Formula	Space group	Case	observed	Method	Remark	net magnetization [Bohr magnetons per atom]
manganese telluride	No. 119	under 1.5 GPa pressure	-	RPBE	-	0.0
Cu3F12FeNa4	No. 38	-	-	r2SCAN	-	0.2
Co2Fe3	No. 139	ε_biax = +2.25% in the (001) plane	-	r2SCAN	-	2.4
AsMnPV	No. 156	under 6 GPa pressure	-	optB86b-vdW	-	0.3
Br4FeMn	-	two-dimensional (2D) nanosheet, ε_yy = +4%, other strain components zero, y in-plane and ⊥ shortest lattice vector	-	PBEsol	-	1.5
CoPt	No. 221	-	CoPt (CuAu type, P4/mmm): saturation moment per atom 1 μB (0 K, ordered state)	WC	-	1.1
MnPTe3	No. 148	-	-	r2SCAN+rVV10	-	0.6
CoGe2Mn2Ni	No. 187	-	-	LDA	-	0.8
VFeO3	R32	-	VFeO3 (phase not stated): saturation moment per atom 0.03 μB (4.2 K, at 11 kG, weak net moment, vibrating coil magnetometer)	PBEsol	-	0.9
C2CuFe7	No. 123	ε_biax = -0.5% in the (001) plane	-	PBE	-	1.3
spinel Cr2CuSe4	-	-	saturation moment per atom 0.7243 μB (single crystal, saturation magnetization)	PBEsol	-	0.7
Sc2Fe3Ge5	Ibam	-	-	PBE	-	0.0
Cr2LaO6Y	No. 146	+2% strain along [0001], no Poisson relaxation	-	PBE	-	0.0
NaCrO2	C2/m	+3% biaxial strain in the (001) plane	-	PBEsol	-	0.0
Ni3Pd	No. 123	-	Ni0.75Pd0.25 (alloy, Fm-3m): saturation moment per atom 0.59 μB	AM05	-	0.6
FeRuTa2	No. 123	lattice fixed to that of V2RuFe	-	RPBE	-	0.3
CoFe2Ni	No. 123	(001)-plane biaxial strain: +1%, cell clamped out of plane	-	LDA	-	1.9
F9Li2Tl3V	No. 26	-	-	PBE+U	-	0.1
Mn3O8Sn2V	No. 12	-	-	r2SCAN	-	0.2
ε-triiron nitride	-	-	net moment 1.5 μB/atom	r2SCAN+rVV10	-	1.8
MnTe2Zn	No. 160	-	-	PBE	not the ground state	1.2
MgMn2Ga7Sn2	C2/c	-	-	PBE	-	0.0
ordered MnS0.5Se0.5	No. 11	lattice fixed to that of Fe2SSe	-	PBE	-	0.0
Ag3Co2Cu	No. 10	-	-	LDA	-	0.6
Mn3NSn	No. 166	(0001)-plane biaxial strain: +2.4%, cell clamped out of plane	unstrained Mn3NSn (perovskite, Pm-3m): saturation moment per atom 0.396 μB (ferromagnetic, per Mn atom)	LDA	-	0.0
HgMn2Te3	No. 119	-	-	PBEsol	not the ground state	1.6
MoReS7SeV2	-	two-dimensional (2D) nanosheet, lattice fixed to that of W2MoReSeS7	-	r2SCAN	-	0.1
CoCu	No. 166	uniaxial strain ε = -1.5% along [11-20]	-	LDA	-	0.8
NbO9Ru2Sr3	No. 65	ε_biax = +2% in the (001) plane	-	PBE	-	0.2
V6GeAl	Pm-3	-	-	PBE	-	0.2
C2FeN2S2	No. 2	ε_biax = +0.8% in the (001) plane	-	rVV10	-	0.0
Cu4Ni3	No. 12	-	-	PBE	-	0.0